DFT results

Formula & Space group & System & Functional & Remark & Result & lab value \\
\hline
γ-CuTi-type TiAg & - & - & DFT (r2SCAN) & without LO-TO splitting & highest zone-center phonon 288 cm-1 & - \\
HfVTi2O8 & P2 & - & MACE-MPA-0 (machine-learned potential) & - & lowest optical phonon at the zone centre (negative if imaginary) -167.4 cm⁻¹ & - \\
NiAs-type chromium(II) selenide & P63/mmc & - & CHGNet 0.3.0 (machine-learned potential) & not the ground state & volume 19 Å³/atom & volume = 17.69 Å³/atom (diffraction) \\
scandium aluminate & Cm & -0.8% uniaxial deformation along [100] & DFT (r2SCAN) & doubtful & hole mass (harmonic mean over directions) 1.639 m_e & - \\